First-principles data

Pu2H2Br3Cl [P3m1, no. 156] by r2SCAN+rVV10 => theoretical direct gap E_g^dir 0.67 eV, bandgap calculated with spin–orbit coupling (SOC) 0.54 eV
NaTlPu2Cl8 [P2/m, no. 10] by HSE06 => theoretical direct gap E_g^dir 3.41 eV
K2ReI6 [P21/c, no. 14] by r2SCAN+rVV10 => theoretical direct gap E_g^dir 1.59 eV, bandgap calculated with spin–orbit coupling (SOC) 1.31 eV
KPbPu2Cl8 [Pmmm, no. 47] by HSE06 => theoretical direct gap E_g^dir 0.13 eV
NpO2(SO4) [P21/c, no. 14] by HSE06 => theoretical direct gap E_g^dir 3.42 eV
SrCd2P2 [P-3m1, no. 164] by HSE06 => theoretical direct gap E_g^dir 1.48 eV, bandgap calculated with spin–orbit coupling (SOC) 1.46 eV [lab value: band gap 1.29 eV (a direct gap, at 298 K, by photoluminescence, on a powder)]
Rb2Ce3S6 [C2/m, no. 12] by HSE06 => theoretical direct gap E_g^dir 1.38 eV
C13H10Br2N2O [C2/c, no. 15] by r2SCAN+rVV10 => theoretical direct gap E_g^dir 3.60 eV
GeSb4Se7 [P-3m1] by GW (G0W0@HSE06) => theoretical direct gap E_g^dir 0.52 eV, quasiparticle renormalization factor Z at the VBM 0.77, quasiparticle weight at the conduction band minimum 0.79, bandgap calculated with spin–orbit coupling (SOC) 0.42 eV, theoretical direct gap E_g,dir with spin-orbit coupling included 0.42 eV
SmDyNBrCl2 [C2/m] by HSE06 (remark: 4f levels left out) => theoretical direct gap E_g^dir 3.83 eV
RbZnIBr2 [P21/m, no. 11] by HSE06 => theoretical direct gap E_g^dir 4.68 eV, bandgap calculated with spin–orbit coupling (SOC) 4.44 eV, theoretical direct gap E_g,dir with spin-orbit coupling included 4.44 eV
LiSrVF6 [P312] by HSE06 => theoretical direct gap E_g^dir 3.72 eV